CaFe5O7 (Cmcm): theory against experiment

Volume: calculated: r2SCAN+U 10.74 Å³/atom | experiment: 10.59 Å³/atom (diffraction)